DFT results

* indium gallium aluminum nitride In3GaAl2N6 [P3m1], +1.5% isotropic strain within the (10-10) plane: r²SCAN c lattice constant 16.62 Å, volumetric mass density 5.713 g cm⁻³, mean distance to the closest neighbouring atom 2.001 Å, d_min(Al–first shell) 1.893 Å, longest center-to-vertex distance in the Al coordination polyhedron 2.017 Å, relative change in the (10-10) interplanar spacing -1.143 %
* yttrium monofluoride (YF), sheet: PBEsol mean distance to the closest neighbouring atom 2.348 Å, thickness excluding van der Waals radii 5.074 Å, cell length a 3.569 Å, average F-site bond length (3 nearest neighbors) 2.348 Å
* calcium gold zirconium selenide CaAu2ZrSe4 [I-4m2]: PET-OMAD-S (machine-learned potential) volume per atom 22.9 Å³ per atom
* RbCaInP2 [P-4m2], -2.4% biaxial strain in the (001) plane: MACE-MPA-0 (machine-learned potential) (remark: without LO-TO splitting) highest phonon wavenumber at q = 0 (without LO–TO splitting) 283 cm^-1
* WSSe, sheet: GLLB-SC electron band mass 0.38 mₑ
* TiCo2Al [P4/mmm], -4.5% uniaxial strain along [001], other dimensions held: PBEsol (remark: doubtful) strain energy per atom 23.70 meV per atom
* iron zinc carbide Fe3ZnC [Pm-3m]: PBE net magnetization 0.82 μB per atom
* calcium lanthanum aluminum oxide CaLaAlO4 [I4mm], +1% isotropic strain within the (110) plane: PBE volume per atom 12.5 Å³ per atom
* half-Heusler titanium cobalt antimonide, at 2 GPa: rev-vdW-DF2 (remark: without LO-TO splitting) highest phonon wavenumber at q = 0 (without LO–TO splitting) 259 cm^-1 [lab value: TiCoSb (half-Heusler, F-43m) at ambient pressure: highest zone-centre phonon = 264 cm⁻¹ (300 K, Raman spectroscopy)]
* strontium hexaboride (SrB6) [Pm-3m]: r²SCAN lowest zone-center optical phonon frequency (negative if imaginary) 172.2 cm^-1
* copper(II) oxide (CuO) [P4_2/mmc], -0.75% isotropic strain within the (001) plane: PBE relative change in the (001) interplanar spacing 0.547 %
* Pt4GeSi [P-6m2], at 6 GPa: MACE-MPA-0 (machine-learned potential) (remark: doubtful: it relaxed to a cell whose proportions differ from the given one's by over 8%) volume per atom 14.8 Å³ per atom
* Tl2MnGe2O6 [Fdd2]: r²SCAN theoretical k-mesh bandgap (can be wider than the actual bandgap, values under 0.1 eV given as 0) 2.12 eV
* Li6NBr3 [Fm-3m]: SevenNet-0 (machine-learned potential) lowest zone-center optical phonon frequency (negative if imaginary) -133.9 cm^-1
* SiGe [P-6m2]: PBE volume per atom 21.9 Å³ per atom
* cesium chloride (CsCl) [Pm-3m], using the CsBr cell parameters: HSE06@PBE theoretical bandgap energy 5.76 eV [lab value: unstrained CsCl (CsCl type, Pm-3m): band gap = 8.3 eV (mostly low-temperature values)]
* molybdenum rhenium sulfide Mo3ReS8 [Pmm2], -0.5% [001] uniaxial strain: GFN1-xTB (tight binding) (remark: doubtful: it relaxed to a cell whose proportions differ from the given one's by over 8%) mean density of states in a window of roughly ±0.4 eV centred on EF 0.227 states/eV per atom, strain energy per atom 0.171 meV per atom, uniaxial stress (+ tensile, − compressive) -0.520 GPa
* sodium tantalum oxide NaTa3O8 [Pmmn]: HSE06@PBE theoretical lowest direct bandgap 5.072 eV
* Ru-Ni-Cu-Al compound RuNiCuAl [P4mm], +1% [001] uniaxial strain: PBEsol (remark: doubtful) uniaxial stress (+ tensile, − compressive) 1.255 GPa
* Ir5Ni3Ge4 [Pmm2]: SevenNet-0 (machine-learned potential) (remark: doubtful: it relaxed to a cell whose proportions differ from the given one's by over 8%) volume per atom 13.9 Å³ per atom
* SnSiO4 [Cmmm], -1% biaxial strain in the (001) plane: PBEsol volume per atom 9.8 Å³ per atom
* aluminum tin oxide Al4SnO8 [C2/m], +1.5% isotropic strain within the (001) plane: rigid-ion Morse (force field) strain energy per atom 5.464 meV per atom, average in-plane stress (tensile positive) 5.661 GPa
* ordered InP0.5As0.5 [R3m]: r²SCAN volume per atom 27.1 Å³ per atom
* orthorhombic MgSiN2 [Pna21]: MS2 hole eff. mass (directional harmonic avg.) 1.422 mₑ